formula, symmetry, observed, theory, shear modulus μ [GPa], elastic modulus (E) [GPa], Poisson's ratio σ, ρ_calc [g cm⁻³], bulk modulus (K) [GPa], elastic anisotropy (universal index)
TiVN, "P4/nmm, tetragonal", -, r2SCAN, 140, 351, 0.26, 5.69, 242, 0.04
MgAu2Ga, P63/mmc, -, r2SCAN, 40.4, 108, 0.33, 11.2, 107, 0.06
Zr3NbIn2, "Cmmm, orthorhombic", -, r2SCAN, 38.3, 103, 0.34, 7.66, 110, 2.6
Cs4TlBr5, I4, -, r2SCAN+rVV10, 5.3, 14.2, 0.33, 4.21, 14.1, 7.0
Ag6TaVS8, "P-4m2, tetragonal", -, r2SCAN+rVV10, 9.8, 26.2, 0.34, 4.43, 26.5, 2.5
Ni2(O3)(SO4), "Pmn21, orthorhombic", -, r2SCAN+U, 39.3, 104, 0.32, 4.20, 93.6, 1.2
Sc2CoCu, P4/mmm, -, r2SCAN, 51.2, 130, 0.27, 5.39, 94.0, 0.04
tetragonal CrB, "I41/amd, tetragonal", "density = 6200 kg/m³ (tetragonal); CrB (Cmcm): bulk modulus = 269 GPa (powder, X-ray diffraction under hydrostatic compression)", r2SCAN, 243, 562, 0.16, 6.33, 271, 0.10
Ba2Pt2In, "C2/c, monoclinic", -, r2SCAN, 22.0, 58.7, 0.33, 9.37, 57.6, 0.25
CuTa4S8, "F-43m, cubic", -, r2SCAN, 40.5, 106, 0.31, 7.11, 95.7, 0.41
Ti4RuAg, "P4/mmm, tetragonal", -, r2SCAN, 73.9, 189, 0.28, 6.84, 140, 0.44
Ti2Fe2RhPtAl2, "P-4m2, tetragonal", -, r2SCAN, 83.5, 216, 0.29, 8.61, 176, 0.82
Ba3Ca2Bi3, P63/mcm, -, r2SCAN+rVV10, 18.2, 45.3, 0.24, 5.97, 29.0, 0.35
YMg16Al12, "I-43m, cubic", -, r2SCAN, 24.4, 64.0, 0.31, 2.32, 56.1, 0.39
Ta2MoGa, "P4/mmm, tetragonal", -, r2SCAN, 92.6, 242, 0.31, 13.3, 208, 0.30
YCo3C, "Pm-3m, cubic", -, r2SCAN, 74.2, 192, 0.30, 7.46, 156, 0.63